Simulation summary

1. ZnMgNF in P6̄m2, #187, (112̄0) surface, 3.5 Å thick layer: DFT (PBEsol) ionization energy 5.2 eV
2. rhombohedral zinc indium sulfide, 2D sheet, thickness 1 layer: PBE+D3 cleavage energy E_cl 0.7 J m-2
3. CoRuGeSi in P2₁, #4: MACE-MPA-0 (machine-learned potential) atomic volume 13 Å3/atom
4. Fe₂GeSi in P2₁, #4: MACE-MPA-0 (machine-learned potential) lowest Γ-point phonon frequency excluding acoustic modes (imaginary reported as negative) 137.4 cm-1
5. Pb4Se3S in Pm-3m: DFT (PBE) atomic volume 29 Å3/atom
6. Al₂LaGe₂ in P3̄m1, #164, Sb_Ge center, 1-in-12 replacement: optB86b-vdW average DOS within approximately ±0.4 eV of the Fermi level 0.378 states/eV per atom
7. indium nitride, (101̄0) surface, 12.3 Å thick layer: DFT (PBE) EA 4.9 eV; vs experiment: InN (P63mc): electron affinity 5.8 eV (approximate)
8. BaSrZrGeO6 in F-43m: HSE06@PBE calculated widest band gap in the vicinity of the Fermi level 5.999 eV, calculated electronic gap between occupied and empty levels 5.999 eV
9. Al₅Co in P2/m, #10, Al_Co[0] center, biaxial ε_∥ = +2% in (001) ({111} in cubic indices), 24 atoms/cell, Co-rich chemical potentials: SevenNet-l3i5 (machine-learned potential) E_f 0.6 eV
10. kesterite CZTS, Vac_Sn[0] center, supercell size: 32 atoms, reference: pure elements: r2SCAN meta-GGA E_f 3.4 eV
11. alpha-quartz silica in P3₂21, #154, (0001) surface, 9.1 Å thick layer: DFT (PBE) ionization energy 8.3 eV; vs experiment: SiO2 (amorphous): ionisation energy 9.4 eV
12. CrN in P-6m2: vdW-DF-C09 average DOS within approximately ±0.2 eV of the Fermi level 0.694 states/eV per atom, ⟨v_F⟩ 3.384 10⁵ m/s
13. Al2Cu in P-3m1: DFT (PBEsol) average DOS within approximately ±0.2 eV of the Fermi level 0.249 states/eV per atom, ⟨v_F⟩ 10.11 10⁵ m/s
14. Zr3Al in Pm-3m, (111) surface, 5.0 Å film: DFT (PBEsol) average DOS within approximately ±0.2 eV of the Fermi level 1.967 states/eV per atom
15. niobium, (110) surface, 13.8 Å thick layer: SCAN E_vac − E_F 4.6 eV; vs experiment: work function 4.63 eV ((110) face)
16. Ta4CN2 in I4/mmm: DFT-LDA average DOS within approximately ±0.4 eV of the Fermi level 0.429 states/eV per atom
17. aluminum nitride in F4̄3m, #216: DFT (PBEsol) bulk modulus 202 GPa; vs experiment: AlN (P63mc): bulk modulus 211 GPa
18. hafnon (hafnium silicate): DFT (PBEsol) calculated widest band gap in the vicinity of the Fermi level 5.163 eV, calculated electronic gap between occupied and empty levels 5.163 eV; vs experiment: HfSiO4 (amorphous): band gap 6.0 eV
19. cotunnite strontium fluoride, (001) surface, 14.8 Å thick layer: PBE0@PBE calculated band gap 8.8 eV
20. HgTe in F-43m: DFT (PBEsol) atomic volume 35 Å3/atom; vs experiment: volume 34.01 Å³/atom (diffraction)
21. HfZrGe2O8 in I-4m2: DFT-LDA ΔH_f -2.9 eV per atom
22. ZnBaPF in P4/nmm, #129, Vac_F[0] center, supercell size: 32 atoms, reference: pure elements: DFT (PBE) (remark: doubtful) E_f 5.7 eV
23. germanium dioxide in P6₄22, #181: DFT (PBE) (remark: doubtful: it includes the strain energy of another functional's geometry) ΔH_f -1.5 eV per atom; vs experiment: GeO2 (phase not stated): formation enthalpy -580 kJ/mol (298 K)
24. InScGe₂O₇ in C2, #5: DFT (PBE) direction-averaged hole mass m_h (harmonic mean) 1.572 m0